Zr₂SiGe₃ (space group C2, no. 5) by AM05 (remark: doubtful: it includes the strain energy of another functional's geometry) -> formation energy from the elements -0.64 eV/atom
CsGaCl₃ (cesium gallium chloride) (space group Pm-3m, no. 221), started as P1 by DFT-r2SCAN -> formation energy from the elements -1.57 eV/atom
SrMoPO2 (space group P4/mmm) by optB88-vdW (remark: doubtful: it includes the strain energy of another functional's geometry) -> formation energy from the elements -1.80 eV/atom
Sn₂HfO₄ (tin hafnium oxide) (space group P4₂/mbc, no. 135) by DFT-HSE06 -> formation energy from the elements -2.21 eV/atom
Sr3SnGe5P6 (space group Cm) by DFT-HSE06 (remark: doubtful: it includes the strain energy of another functional's geometry) -> formation energy from the elements -0.43 eV/atom
CrBrI2 (space group Amm2) by DFT-HSE06 (remark: not the ground state; doubtful: it includes the strain energy of another functional's geometry) -> formation energy from the elements -0.87 eV/atom
Ti₃Cu₄ intermetallic (space group I4/mmm, no. 139) by DFT-PBEsol -> formation energy from the elements -0.13 eV/atom; vs experimental value: formation enthalpy -68 kJ/mol (calorimetry)
YZnAl intermetallic (space group P6₃/mmc, no. 194) by BEEF-vdW -> formation energy from the elements -0.46 eV/atom
CaLaInSn intermetallic (space group Amm2, no. 38) by DFT-PBEsol -> formation energy from the elements -0.66 eV/atom
Fe₃Au₅ intermetallic (space group Cmmm, no. 65) by DFT-r2SCAN -> formation energy from the elements 0.12 eV/atom
Sr₆Ga₂O (strontium gallium oxide) (space group Fm-3m, no. 225) by vdW-DF -> formation energy from the elements -0.90 eV/atom
H₄PbNCl₃ (space group R3, no. 146) by PET-MAD-S 1.6+D3(BJ) (machine-learned potential) -> formation energy from the elements -0.90 eV/atom
Pd₂Si₃ (palladium silicide) (space group P6₃/mmc, no. 194) by DFT-r2SCAN -> formation energy from the elements -0.27 eV/atom
Na₂H₄InO₄Cl (space group P4/nmm, no. 129) by DFT-HSE06 -> formation energy from the elements -1.41 eV/atom
Mn₂FeNi₃ intermetallic (space group P4/mmm, no. 123) by DFT-PBEsol -> formation energy from the elements 0.01 eV/atom
BaCa₂Zn₂MgCd (space group R3m, no. 160) by DFT (LDA) (remark: doubtful: it includes the strain energy of another functional's geometry) -> formation energy from the elements -0.12 eV/atom
Ni₂Cu₇Sn₃ intermetallic (space group P3m1, no. 156) by SevenNet-0 (machine-learned potential) -> formation energy from the elements -0.02 eV/atom
BaSrPd₂Rh₄In₈ (space group P2/m, no. 10) by DFT-PBEsol -> formation energy from the elements -0.43 eV/atom
ZnPbH₆ (zinc lead hydride) (space group R-3m, no. 166) by RPA@r2SCAN -> formation energy from the elements 0.72 eV/atom
TaCo4Ti5 (space group P4/mmm) by DFT-r2SCAN (remark: doubtful: the cells may be in different spin or electronic states, so their differences needn't come from the stated change) -> formation energy from the elements -0.23 eV/atom
YSc2Ga2N5 (space group I4/mmm) by DFT (LDA) (remark: doubtful: it includes the strain energy of another functional's geometry) -> formation energy from the elements -1.55 eV/atom
SrMnCdP (strontium manganese cadmium phosphide) (space group P4/nmm, no. 129) by DFT-r2SCAN -> formation energy from the elements -0.62 eV/atom
CaLiBi intermetallic (space group P4/nmm, no. 129) by DFT-HSE06 (remark: doubtful: it includes the strain energy of another functional's geometry) -> formation energy from the elements -0.91 eV/atom
copper zinc tin sulphide (space group Ama2, no. 40) by DFT-HSE06 (remark: doubtful: it includes the strain energy of another functional's geometry) -> formation energy from the elements -0.46 eV/atom; vs experimental value: Cu2ZnSnS4 (I-4): formation enthalpy -468 kJ/mol (at 298 K, by reaction calorimetry from simple sulphides)